First-principles data

At the HSE06+D3(BJ)-ATM level, calcium titanate [Amm2] shows a calculated bandgap energy of 3.79 eV. As measured, CaTiO3 (Pnma) has a band gap of 3.49 eV. According to DFT-HSE06, orthorhombic indium monosulfide (P21/c symmetry prior to optimization) has a calculated bandgap energy of 1.64 eV. In experiments on InS (Pnnm), the band gap is 1.9 eV (single crystal, 300 K, optical measurements). According to HSE06@PBE, HZO [P-4m2] (under +3.38% shear between [110] and [001]) has a calculated bandgap energy of 6.30 eV. At the DFT-PBE level, NaBiF2Br2 [P4mm] shows a calculated bandgap energy of 1.58 eV.